Calculated properties

Formula	Symmetry	Case	Method	Remark	Result	measured
Cu2InGaO4	Pmma	-	DFT-r2SCAN	-	electron effective mass m* 0.48 m0	-
PdIr2Si2	P-3m1	-	vdW-DF-cx	-	calculated bandgap 0.00 eV	-
In3SbP3As	Amm2	-	DFT-PBEsol	-	volume per atom 25.1 A^3/atom	-
ordered Li0.5K1.5S	P-4m2, no. 115	-	DFT-r2SCAN	-	calculated bandgap 2.77 eV	-
CsSnCl3	I4/mcm, no. 140	-	SCAN+rVV10	-	directional harmonic mean hole mass ⟨1/mh*⟩⁻¹ 0.129 m0	-
Mg6TiO8	Fm-3m, no. 225	+1.5% uniaxial deformation along [001]	SevenNet-0 (machine-learned potential)	without LO-TO splitting	ω_max(Γ) 611 cm-1	-
Sc2O	P-3m1, no. 164	-	rMS-RPBEl	-	calculated bandgap 0.00 eV	-
Li3Zn	P6_3/mmc, no. 194	-	DFT-r2SCAN	-	volumetric mass density 2.154 g cm⁻³; ⟨dNN⟩ 2.778 angstrom; cell length a 5.718 angstrom; length of lattice vector c 4.694 angstrom; Li-site bond length averaged over the 12 nearest neighbours 2.870 angstrom	-
HfNbSe2Te2	P-3m1	-	DFT-HSE06	doubtful: it includes the strain energy of another functional's geometry	formation enthalpy -1.02 eV atom⁻¹	-
ordered HgS0.25Se0.5Te0.25	Pmm2, no. 25	-	DFT-PBEsol	-	G_VRH 14.44 GPa; Hill Young's modulus EH 39.51 GPa; polycrystalline Poisson's ratio ν (Hill average) 0.368; longitudinal wave velocity of the polycrystalline aggregate 2.951 km s⁻¹; polycrystalline transverse sound velocity 1.347 km s⁻¹; elastic-constant Debye temperature TD 146.8 K	-
Ti2Se	P6_3/mmc, no. 194	-	DFT (LDA)	-	volume per atom 16.6 A^3/atom	Ti2Se (Pnnm): volume = 16.46 Å³/atom (diffraction)
LiBaP	P63/mmc	-	TPSS	-	calculated bandgap 1.02 eV	-